compound & symmetry & system & measured & functional & atomic volume [A^3/atom] \\
\hline
IrInO4 & I41md & - & - & r²SCAN+D3(BJ)-ATM+SOC & 11.7 \\
2H-molybdenum(IV) telluride & - & +0.75% uniaxial deformation along [1-100] & unstrained MoTe2 (P63/mmc): volume 24.96 Å³/atom (diffraction) & r²SCAN+rVV10 & 25.9 \\